First-principles data

CaPtP in Pmc2₁, orthorhombic, neutral B interstitial (Bᵢ), 24-atom cell by DFT-LDA => computed energy of the lowest unoccupied state relative to the highest occupied state 0.000 eV
Ta4Nb5 in I4/mmm, (100) surface, 19.7 Å film by r²SCAN+SOC => DOS within ~0.2 eV of EF 1.038 states/eV per atom
Mg₈LaZn₄ in I4/mmm, tetragonal, Al substituting for Zn (Al_Zn) (site 1 of 2), 1 in 16 by DFT-LDA (remark: doubtful: it includes the strain energy of another functional's geometry) => substitution energy E_sub 0.06 eV
baddeleyite-type hafnium(IV) oxide, Br substituting for O (Br_O) (3-fold site), 1 in 16 by DFT-LDA (remark: doubtful: the moment doesn't fit the electron count, so bands are partly filled on this k-mesh) => total magnetization of the cell 0.846 μ_B, largest on-site spin moment 0.251 μ_B
ScRu₂Ga₂ (100) surface in P4/mbm, tetragonal, 3.5 Å film by r²SCAN+SOC => work function 4.30 eV
V5Si3 in I4/mcm, (101) surface, 8.4 Å film by HSE06 hybrid DFT (remark: doubtful: it includes the strain energy of another functional's geometry) => surface energy per unit area 2.44 J m⁻²
LaAgSb in P6₃/mmc, hexagonal, Ge substituting for Sb (Ge_Sb), 1 in 12 by HSE06 hybrid DFT (remark: doubtful: it includes the strain energy of another functional's geometry) => substitution energy E_sub 0.87 eV
Mg₄Co in C2/c, monoclinic by PBEsol+DMFT => computed band gap 0.00 eV
Ba2SrAl2As4 in C2/m by DFT (PBEsol) => heat of formation -0.96 eV per atom
radium difluoride (RaF₂) in Fm3̄m, cubic, (110) surface, 11.2 Å film by HSE06 hybrid DFT => surface energy per unit area 0.40 J m⁻²
La₅AgZn₄, (110) slab, about 8 Å thick by HSE06 hybrid DFT => work function 3.11 eV
Hf₂Mn₃Ga (101̄0) surface in P6₃/mmc, hexagonal, 12.7 Å film by r2SCAN meta-GGA => work function 4.20 eV
hexagonal yttrium disilicide, Re substituting for Y (Re_Y), 12.5% Re by HSE06 hybrid DFT => DOS within ~0.4 eV of EF 0.320 states/eV per atom
Hf6TiN7 in R-3m by MS-B86bl => DOS within ~0.4 eV of EF 0.315 states/eV per atom
LaCoC₂ in Amm2, orthorhombic, Ni substituting for Co (Ni_Co), 1 in 8 by HISS => DOS within ~0.4 eV of EF 0.124 states/eV per atom
BaCo₂Ge₂ (100) surface in I4/mmm, tetragonal, 7.9 Å film by HSE06 hybrid DFT (remark: doubtful: it includes the strain energy of another functional's geometry) => surface energy per unit area 1.17 J m⁻²
TaRu₂In (110) surface in Fm3̄m, cubic, 4.5 Å film by DFT (PBEsol) => surface energy per unit area 2.14 J m⁻²
NbWS₃Se in Pm, monoclinic by rVV10 => heat of formation -0.93 eV per atom
HfTa4Nb5 in P4/mmm, (101) surface, 6.4 Å film by HSE06 hybrid DFT => computed band gap 0.00 eV
ζ′-Au₅Sn by MACE-MPA-0 (machine-learned potential) => cell volume per atom 19.0 A^3/atom; vs measured: volume 17.88 Å³/atom (diffraction)
Mg₆CuZn (100) surface in I4/mmm, tetragonal, 4.4 Å film by r2SCAN meta-GGA => computed band gap 0.00 eV
hafnium trisulphide (HfS₃) in P2₁/m, monoclinic, Co substituting for S (Co_S) (site 1 of 3), 1 in 24 by r²SCAN+rVV10 => total magnetization of the cell 1 μ_B, largest on-site spin moment 1.487 μ_B
PtCoGe in P3m1, trigonal by HSE06 hybrid DFT => DOS within ~0.2 eV of EF 0.281 states/eV per atom, spin polarisation of the electronic states near the Fermi level -27.79 %, largest on-site spin moment 1.985 μ_B
beta-selenious anhydride, Fe substituting for Se (Fe_Se) (site 2 of 2), 1 in 8 by r2SCAN meta-GGA => total magnetization of the cell 4 μ_B, largest on-site spin moment 2.935 μ_B
YLuSb₂O₈ in C2, monoclinic by HSE06 hybrid DFT => G_VRH 82.43 GPa, aggregate Young's modulus Y (VRH) 210.8 GPa, ν_VRH 0.278, polycrystalline P-wave velocity 6.095 km/s, polycrystalline shear wave velocity 3.377 km/s, elastic-constant Debye temperature TD 487.0 K
TaPt₂S₃Se₃ in Cm, monoclinic, nanosheet, 1 layer by HISS => DOS within ~0.2 eV of EF 0.283 states/eV per atom
Sr2CuO2Cl2 in I4/mmm, Te substituting for Cl, 1 in 10 by BEEF-vdW (remark: doubtful: it includes the strain energy of another functional's geometry) => substitution energy E_sub 3.71 eV
Pd₅Ag in P4/mmm, tetragonal by PET-MAD-S 1.6 (machine-learned potential) => heat of formation -0.01 eV per atom
TiVS₂ in P3̄1m, trigonal by DFT (PBEsol) (remark: doubtful) => E_mix (ref. TiS and VS, both P63/mmc) 9.285 meV per atom
Mo₂CSi (112̄0) surface in P6̄m2, hexagonal, 4.4 Å film by HISS => work function 4.29 eV
K₂SrSnCl₆ in R3, rhombohedral by DD-RSH-CAM => computed largest eigenvalue gap in the neighborhood of the Fermi level 6.079 eV, computed energy of the lowest unoccupied state relative to the highest occupied state 6.079 eV
Co₃Ni (100) surface in I4/mmm, tetragonal, 5.2 Å film by HSE06 hybrid DFT => computed band gap 0.00 eV